Task: estimate the LDA result for Co3PdSi8 (Cmmm, #65).
Answer: volume 12.9 Å³/atom

As measured, InAs (F-43m) has a volume of 27.79 Å³/atom (diffraction).
Task: estimate the GFN1-xTB (tight binding) result for wurtzite indium(III) arsenide (P63mc, #186).
Answer: volume 28.1 Å³/atom

Task: estimate the r2SCAN result for NbTiO4 (Cmmm).
Answer: volume 11.1 Å³/atom

Measurements on unstrained Ti2N (I41/amd) find a volume of 12.58 Å³/atom (diffraction).
Task: estimate the PBE result for δ′-dititanium nitride (+3% biaxial strain in the (001) plane).
Answer: volume 13.2 Å³/atom

Q: What does PBE give for CrDySe3 (Pnma, #62)?
A: The volume is 21.4 Å³/atom.

In experiments on Ga2O3 (C2/m), the volume is 10.44 Å³/atom (273 K, diffraction).
Q: What does PBEsol give for kappa-Ga2O3 (Pna21)?
A: The volume is 10.2 Å³/atom.

Task: estimate the MACE-MPA-0 (machine-learned potential) result for Cs2FI (R-3m) (at 4.5 GPa).
Answer: volume 33.5 Å³/atom

Q: What does PBEsol give for In5GaAs6 (P-4m2)?
A: The volume is 27.3 Å³/atom.

Q: What does MACE-MPA-0 (machine-learned potential) give for Sn4SeSTe2 (P2/m, #10)?
A: The volume is 29.5 Å³/atom.

Q: What does SCAN give for Al4Ba (I4/mmm, #139) (at 2 GPa)?
A: The volume is 22.6 Å³/atom.

Task: estimate the LDA result for GeSi4C5 (I-4m2, #119) (+1.6% biaxial strain in the (001) plane).
Answer: volume 10.8 Å³/atom

Q: What does LDA give for BiSbS2I2 (Pmn21, #31)?
A: The volume is 28.0 Å³/atom.